We ran PET-OMat-S (machine-learned potential) on Ca3Ga8 in Immm (+2% biaxial strain parallel to (001)) and found that its volume is 22.8 Å³/atom.
When CdMn3Te4 in R3m (+0.8% biaxial strain parallel to (0001)) is calculated with SevenNet-0 (machine-learned potential), the volume is 33.5 Å³/atom.
We ran PBE on CeNi4Cd in F-43m (-1.5% uniaxial strain along [001]) and found that its volume is 14.8 Å³/atom. When unstrained CeNi4Cd (F-43m) is measured, the volume is 14.72 Å³/atom (diffraction).
We ran CHGNet 0.3.0 (machine-learned potential) on BFe in Pnma (ε_[100] = -1.5%, uniaxial) and found that its volume is 8.0 Å³/atom. Experimentally, unstrained BFe (Pnma) has a volume of 8.23 Å³/atom (300 K, diffraction).
We ran PBE on O5SiZn3 in R3m and found that its volume is 11.8 Å³/atom.
When BiNaO3 in R3c (relaxed from R3c) is calculated with LDA, the volume is 13.0 Å³/atom. Measurements on BiNaO3 (R-3) find a volume of 14.30 Å³/atom (diffraction).
When InTe in P6_3/mmc is calculated with PBE+D3(BJ), the volume is 35.2 Å³/atom. Measurements on InTe (Fm-3m) find a volume of 29.22 Å³/atom (diffraction).
When AlInO3 in R32 is calculated with revPBE+D3(BJ), the volume is 10.7 Å³/atom.
When CW in P6_3/mmc is calculated with revPBE, the volume is 10.7 Å³/atom. When CW (P-6m2) is measured, the volume is 10.38 Å³/atom (diffraction).
When KNaS6Ta2 in P4/mmm (P = 4 GPa) is calculated with r2SCAN+D3(BJ), the volume is 21.3 Å³/atom.
We ran PBE on fcc Mo and found that its volume is 16.0 Å³/atom. Experimentally, Mo (Im-3m) has a volume of 15.58 Å³/atom (diffraction).
We ran PBE+U on MnO6Sr3Tl in C2/c and found that its volume is 14.8 Å³/atom.
We ran SevenNet-0 (machine-learned potential) on NaCl-type AsLa and found that its volume is 29.5 Å³/atom. Measurements on AsLa (Fm-3m) find a volume of 29.09 Å³/atom (diffraction).
When Al2Ga4P3Sb3 in Pm is calculated with PET-OMat-S (machine-learned potential), the volume is 25.3 Å³/atom.
When Al3PtRu4Ti2 in R3m (ε_[0001] = -3%, uniaxial) is calculated with PBE, the volume is 13.9 Å³/atom.
We ran PBE on In2O in Pn-3m and found that its volume is 23.5 Å³/atom.